Simulation summary

| Formula | Space group | Case | Functional | Remark | Result | lab value |
|---|---|---|---|---|---|---|
| α-tin | - | - | DFT (PBEsol) | - | Poisson's ratio (Voigt–Reuss–Hill average) 0.280; Vickers hardness (empirical model) 3.287 GPa; polycrystalline longitudinal sound velocity 3.545 km s⁻¹; aggregate shear-wave velocity VS 1.960 km s⁻¹; θD from the mean sound velocity 199.2 K | Debye temperature = 210 K (gray); Sn (I41/amd): Poisson's ratio = 0.36, longitudinal speed of sound = 3.32 km/s (293 K, isotropic solid), transverse speed of sound = 1.6 km/s (polycrystal); Sn (body-centred tetragonal, I41/amd): Knoop hardness = 7 kgf/mm², or 0.069 GPa |
| CaMg₂Bi₂ | P3̄m1 | under an applied pressure of 1 GPa | DFT-LDA | - | CBM effective mass 0.28 m₀ | - |
| hcp cadmium metal | P6₃/mmc | under an applied pressure of 4 GPa | DFT (PBEsol) | doubtful: the cell's symmetry or starting geometry may have kept it from a lower structure | density of states N(E) averaged over approximately EF ± 0.2 eV 0.295 states/eV per atom; ⟨vF⟩ 11.45 10⁵ m/s | - |
| Pd2CuSb | P3m1 | - | PET-OMat-S (machine-learned potential) | without LO-TO splitting | top zone-centre optical mode 209 1/cm | - |
| TaZr₂NbN₄ | P6̄m2 | - | PET-MAD-S 1.6 (machine-learned potential) | - | average volume per atom 11.3 Å³ per atom | - |
| sinoite (disilicon dinitride oxide) | - | - | DFT (PBEsol) | - | VRH shear modulus G 92.76 GPa; modulus of elasticity (Hill average) 223.3 GPa; Poisson's ratio (Voigt–Reuss–Hill average) 0.204; polycrystalline longitudinal sound velocity 9.482 km s⁻¹; aggregate shear-wave velocity VS 5.784 km s⁻¹ | shear modulus = 92 GPa (ceramic, hot-pressed), Young's modulus = 220 GPa (ceramic, hot-pressed), Poisson's ratio = 0.2 (ceramic, extrapolated to zero porosity, MgO additive, ultrasonic phase comparison) |
| SrAs | P6̄2m | in the SrP lattice | rSCAN | - | theoretical direct band gap 1.139 eV | - |
| LuBSe₃ | R3̄c | - | DFT (PBEsol) | - | n_avg (long-wavelength limit, mean over directions) 2.728 | - |
| β-molybdenum diboride | R3̄m | under biaxial strain of +1% in the (0001) plane | r2SCAN meta-GGA | - | density of states N(E) averaged over approximately EF ± 0.2 eV 0.297 states/eV per atom; free-carrier plasma energy averaged over all directions 6.150 eV; ħω_p,ab 5.462 eV; Drude plasma frequency for light polarized along c 7.336 eV; ρ × λ (directional average) 9.215 10⁻¹⁶ Ω m²; ρ0λ within the basal plane 10.90 10⁻¹⁶ Ω m² | - |
| rock salt strontium telluride | Fm3̄m | - | DFT (PBEsol) | - | theoretical bandgap energy 1.53 eV | smallest direct gap = 3.6 eV (optical spectroscopy) |
| RuAl₆ | R3̄ | - | PET-MAD-S 1.6 (machine-learned potential) | - | enthalpy of formation -0.32 eV per atom | - |
| cubic boron arsenide | - | under an applied pressure of 5 GPa | revPBE | - | hole effective mass (harmonic mean over directions) 0.238 m₀ | - |
| indium monotelluride | Fm3̄m | - | DFT (PBEsol) | - | average volume per atom 29.2 Å³ per atom | volume = 29.22 Å³/atom (diffraction) |
| BN | P-6m2 | -1% biaxial strain in the (0001) plane | HSE06@PBE | - | theoretical direct band gap 5.919 eV | BN (hexagonal (h-BN), P63/mmc): smallest direct gap = 6.45 eV (film, doped, 300 K, photocurrent excitation spectroscopy) |
| VNbCN | Pmm2 | - | DFT (PBEsol) | - | average volume per atom 9.8 Å³ per atom | - |
| TiTaAl2 | I4/mmm | - | r2SCAN meta-GGA | - | enthalpy of formation -0.39 eV per atom | - |